Simulation summary

compound & space group & system & functional & remark & result & measured \\
\hline
Sc6AlSn intermetallic & P4/mmm, #123 & - & PET-OMAD-S (machine-learned potential) & - & incompressibility 61 GPa & - \\
CuGa2AsS2 & I-4m2, #119 & - & hybrid DFT (HSE06) & without LO-TO splitting & maximum zone-center phonon frequency (no LO-TO splitting) 352 1/cm & - \\
ordered SrS0.8Te0.2 & I4/m, #87 & - & DFT (r2SCAN) & - & mass per unit volume 3.890 g/cm^3; average nearest-neighbor distance 2.988 Å; cell parameter a 9.762 Å; unit-cell edge length c 6.217 Å; average nearest-neighbor distance around S (CN = 6) 3.071 Å & - \\
TiTaMo6 intermetallic & Amm2, #38 & - & SevenNet-0 (machine-learned potential) & - & V/N 16.2 Å^3/atom & - \\
Sb2Ga3BP6 & Pmm2 & - & vdW-DF2 & - & ΔHf 0.02 eV per atom & - \\
CsHS & P21/m, #11 & - & DFT (r2SCAN) & without LO-TO splitting & maximum zone-center phonon frequency (no LO-TO splitting) 2662 1/cm & - \\
InAl2P2Sb & I-4m2, #119 & - & DFT (r2SCAN) & - & hole conductivity effective mass (directional harmonic mean) 0.243 m_e & - \\
ordered SnS0.4Se0.6 & I4/mmm, #139 & on the lattice of Pb5S2Se3 & DFT (PBEsol) & - & minimum optical phonon frequency ω_min at the Γ point (imaginary modes negative) -86.96 1/cm & - \\
tin lead germanide SnPbGe4 & Imm2, #44 & +6.75% shear strain between [010] and [100] & DFT (PBEsol) & - & density of states within about 0.2 eV of the Fermi energy 0.191 states/eV per atom; strain energy per atom 6.818 meV per atom; shear stress 1.161 GPa & - \\
scandium tin oxide Sc6Sn2O & Fm-3m, #225 & - & DFT-LDA & - & ΔHf -1.21 eV per atom & - \\
Sr2SbSnP & P21/m, #11 & - & DFT (PBEsol) & - & incompressibility 34 GPa & - \\
iron copper nitride FeCuN & P4/nmm, #129 & at 12 GPa & LAK & - & total magnetic moment per atom 1.24 Bohr magnetons per atom & - \\
PbSn2S2Se & Cmc21, #36 & - & DFT (r2SCAN) & - & ΔHf -0.51 eV per atom & - \\
KGeO6I & P312, #149 & - & WC & - & electron effective mass m* 0.69 m_e & - \\
Sr3PbO4 & Amm2 & +3% biaxial strain in the (100) plane & HISS & - & calculated min. direct gap 3.152 eV & - \\
Rb2VF4 & I4/mmm & -0.5% biaxial strain in the (001) plane & WC & - & largest single-site spin moment (m_max) 2.667 μB & - \\
Bi3S3O2 & I4/mmm, #139 & +0.8% biaxial strain in the (001) plane & r2SCAN+D4 & - & V/N 20.8 Å^3/atom & unstrained Bi3S3O2 (I4/mmm): volume 20.31 Å³/atom (diffraction) \\
rubidium cadmium indium fluoride RbCdInF6 & P312, #149 & - & DFT-LDA & doubtful: it includes the strain energy of another functional's geometry & ΔHf -2.62 eV per atom & - \\
Hf2MoPd intermetallic & Fm-3m, #225 & - & DFT-LDA & - & ΔHf -0.46 eV per atom & - \\
ordered Mg0.75Zn0.25S & I-42m, #121 & - & PET-MAD-S 1.6+D3(BJ) (machine-learned potential) & - & V/N 21.5 Å^3/atom & - \\
In2Al5As4Bi3 & R3m, #160 & -0.8% uniaxial strain along [1-100] & DFT (r2SCAN) & - & V/N 28.1 Å^3/atom & - \\
Y2SeS2 & C2/m, #12 & - & DFT (r2SCAN) & - & average ε∞ 5.693; zero-frequency electronic refractive index (directional average) 2.386 & - \\
TiIrAuCu intermetallic & Pmmm, #47 & on the lattice of TiIrRhCu & DFT (r2SCAN) & - & bulk resistivity at room temperature 22.4 micro-ohm cm & - \\
Au2CdHfSe2Te2 & Fmm2, #42 & - & DFT (r2SCAN) & - & electron effective mass m* 0.50 m_e & - \\
CaCsSCl & R3m, #160 & on the lattice of CaTlSCl & rVV10 & - & minimum optical phonon frequency ω_min at the Γ point (imaginary modes negative) 88.92 1/cm & - \\
Ba2SH2 & P-3m1, #164 & at 1.5 GPa & r2SCAN+D3(BJ) & - & static dielectric constant 9.6 & - \\
Sn3Ge3Se2Te4 & Cm, #8 & at 6 GPa & PBE0 & - & calculated band gap Eg 0.50 eV & - \\
Cs2TeCl4I2 & I4/mmm, #139 & at 1.5 GPa & DFT (r2SCAN) & without LO-TO splitting & maximum zone-center phonon frequency (no LO-TO splitting) 270 1/cm & - \\
KAgNaIrH6 & F-43m & - & DFT (PBEsol) & doubtful: the cell and its end members may not have kept one structure & enthalpy of mixing ΔH_mix from the Fm-3m end members K2NaIrH6 and Ag2NaIrH6 12.89 meV per atom & - \\
NaIO3 & Pmn21 & - & GW (G₀W₀@r2SCAN) & - & Im(ñ) at 589 nm 0.000 & - \\
rhombohedral perovskite PrAlO3 & - & - & SevenNet-0 (machine-learned potential) & - & V/N 11.0 Å^3/atom & volume 10.78 Å³/atom (diffraction) \\
NbCoRuSi2 & I-4m2 & - & hybrid DFT (HSE06) & - & incompressibility 228 GPa & - \\